Computed values

Calculations on Ti2AlC MAX phase in No. 194 (-1% biaxial strain in the (0001) plane) with GGA-PBE yield a density of states N(E) averaged over approximately EF ± 0.2 eV of 0.347 states/eV per atom.
With vdW-DF-cx, we obtain for fluorite-type CoSi2 (at 20 GPa) a density of states N(E) averaged over approximately EF ± 0.2 eV of 0.314 states/eV per atom and a mean Fermi velocity ⟨vF⟩ of 7.909 10⁵ m/s.
With r²SCAN+SOC, we obtain for TaNbP2 in P4/mmm a density of states N(E) averaged over approximately EF ± 0.2 eV of 0.676 states/eV per atom.
Calculations on LiRhAl2 in Fm-3m with vdW-DF-cx yield a density of states N(E) averaged over approximately EF ± 0.2 eV of 0.370 states/eV per atom and a mean Fermi velocity ⟨vF⟩ of 8.137 10⁵ m/s.
Calculations on tetragonal Ge3C in No. 115 with GGA-PBE yield a density of states N(E) averaged over approximately EF ± 0.2 eV of 0.116 states/eV per atom, a Hill-averaged shear modulus GH of 62.15 GPa, a VRH-averaged elastic modulus E of 152.3 GPa, an elastic constant C11 of 166.6 GPa, an elastic constant C12 of 50.00 GPa and an elastic constant C13 of 57.22 GPa.
Calculations on D022 VAl3 with LDA (remark: doubtful) yield a density of states N(E) averaged over approximately EF ± 0.2 eV of 0.204 states/eV per atom.
Calculations on tetragonal ZrPd2Si2 in No. 139 (on the lattice of ZrNi2Si2) with LDA (VWN) yield a density of states N(E) averaged over approximately EF ± 0.2 eV of 0.507 states/eV per atom.
Calculations on trigonal Ti2NbCN2 in No. 156 with GGA-PBE yield a density of states N(E) averaged over approximately EF ± 0.2 eV of 0.365 states/eV per atom.
Calculations on Ge2SiC in P-4m2 (-3% uniaxial strain along [001], other dimensions held) with GGA-PBE yield a density of states N(E) averaged over approximately EF ± 0.2 eV of 0.050 states/eV per atom.
With optB88-vdW, we obtain for tetragonal NiAgCu2 in No. 139 (remark: doubtful) a density of states N(E) averaged over approximately EF ± 0.2 eV of 0.444 states/eV per atom.
With GGA-PBE, we obtain for cubic Cu3Pt in No. 225 a density of states N(E) averaged over approximately EF ± 0.2 eV of 0.324 states/eV per atom and a mean Fermi velocity ⟨vF⟩ of 7.445 10⁵ m/s.
With GGA-PBEsol, we obtain for LaRhSi3 in I4mm a density of states N(E) averaged over approximately EF ± 0.2 eV of 0.354 states/eV per atom, an isotropically averaged Drude plasma energy of 4.105 eV, an ab-plane unscreened plasma frequency of 4.272 eV, an intraband plasma energy for polarisation parallel to the c axis of 3.751 eV, a ⟨ρλ⟩ (orientational average) of 17.06 10⁻¹⁶ Ω m² and an in-plane ρλ product of 15.99 10⁻¹⁶ Ω m².
Calculations on cubic TiMo in No. 221 with revPBE yield a density of states N(E) averaged over approximately EF ± 0.2 eV of 1.691 states/eV per atom, a mean Fermi velocity ⟨vF⟩ of 4.219 10⁵ m/s, an isotropically averaged Drude plasma energy of 8.637 eV and a ⟨ρλ⟩ (orientational average) of 3.646 10⁻¹⁶ Ω m².
With GGA-PBEsol, we obtain for trigonal CoRhAl3 in No. 156 a density of states N(E) averaged over approximately EF ± 0.2 eV of 0.691 states/eV per atom, a Hill-averaged shear modulus GH of 71.99 GPa, a VRH-averaged elastic modulus E of 186.7 GPa, an elastic constant C11 of 242.9 GPa, an elastic constant C12 of 109.8 GPa and an elastic constant C13 of 91.86 GPa.
With GGA-PBEsol, we obtain for ZrTiN2 in R3m a density of states N(E) averaged over approximately EF ± 0.2 eV of 0.407 states/eV per atom, a mean Fermi velocity ⟨vF⟩ of 4.373 10⁵ m/s, an isotropically averaged Drude plasma energy of 4.238 eV, an ab-plane unscreened plasma frequency of 4.319 eV, an intraband plasma energy for polarisation parallel to the c axis of 4.073 eV and a ⟨ρλ⟩ (orientational average) of 13.19 10⁻¹⁶ Ω m².
With GGA-PBE, we obtain for CuAl3 in I4/mmm a density of states N(E) averaged over approximately EF ± 0.2 eV of 0.359 states/eV per atom and a mean Fermi velocity ⟨vF⟩ of 11.98 10⁵ m/s.
As measured, Zr (P63/mmc) has a shear modulus of 36.8 GPa, a Young's modulus of 95 GPa (298 K, commercial purity), a C11 of 143.4 GPa (single crystal, ultrasonic) and a C12 of 72.8 GPa (hcp, single crystal, 298 K). With GGA-PBEsol, we obtain for hexagonal close-packed Zr a density of states N(E) averaged over approximately EF ± 0.2 eV of 1.127 states/eV per atom, a mean Fermi velocity ⟨vF⟩ of 3.276 10⁵ m/s, a Hill-averaged shear modulus GH of 32.05 GPa, a VRH-averaged elastic modulus E of 86.77 GPa, an elastic constant C11 of 145.6 GPa and an elastic constant C12 of 70.26 GPa.
Calculations on rhombohedral ZrMoSi2 in No. 166 (on the lattice of ZrTaSi2) with GGA-PBE yield a density of states N(E) averaged over approximately EF ± 0.2 eV of 0.637 states/eV per atom and a mean Fermi velocity ⟨vF⟩ of 3.313 10⁵ m/s.
With optB88-vdW, we obtain for Cu3Au-type ScPt3 a density of states N(E) averaged over approximately EF ± 0.2 eV of 0.707 states/eV per atom.
Calculations on Pb2ZnSTe2 in P-3m1 with GGA-PBEsol yield a density of states N(E) averaged over approximately EF ± 0.2 eV of 0.032 states/eV per atom, a Hill-averaged shear modulus GH of 17.89 GPa, a VRH-averaged elastic modulus E of 48.44 GPa, an elastic constant C11 of 75.85 GPa, an elastic constant C12 of 45.78 GPa and an elastic constant C13 of 43.67 GPa.
With GGA-PBEsol, we obtain for α-Ca a density of states N(E) averaged over approximately EF ± 0.2 eV of 1.245 states/eV per atom, an isotropically averaged Drude plasma energy of 4.114 eV and a ⟨ρλ⟩ (orientational average) of 11.80 10⁻¹⁶ Ω m².
With RPBE, we obtain for hcp Mg (at 4 GPa) a density of states N(E) averaged over approximately EF ± 0.2 eV of 0.379 states/eV per atom, a mean Fermi velocity ⟨vF⟩ of 9.816 10⁵ m/s, an isotropically averaged Drude plasma energy of 7.497 eV, an ab-plane unscreened plasma frequency of 7.281 eV, an intraband plasma energy for polarisation parallel to the c axis of 7.911 eV and a ⟨ρλ⟩ (orientational average) of 10.01 10⁻¹⁶ Ω m².
Calculations on cubic TaNbMo2 in No. 225 (on the lattice of TaWMo2) with r²SCAN yield a density of states N(E) averaged over approximately EF ± 0.2 eV of 0.553 states/eV per atom, a mean Fermi velocity ⟨vF⟩ of 8.414 10⁵ m/s, a Hill-averaged shear modulus GH of 92.02 GPa, a VRH-averaged elastic modulus E of 247.1 GPa, an elastic constant C11 of 438.4 GPa and an elastic constant C12 of 173.8 GPa.
With LDA, we obtain for trigonal PtCu2 in No. 164 a density of states N(E) averaged over approximately EF ± 0.2 eV of 0.347 states/eV per atom and a mean Fermi velocity ⟨vF⟩ of 8.472 10⁵ m/s.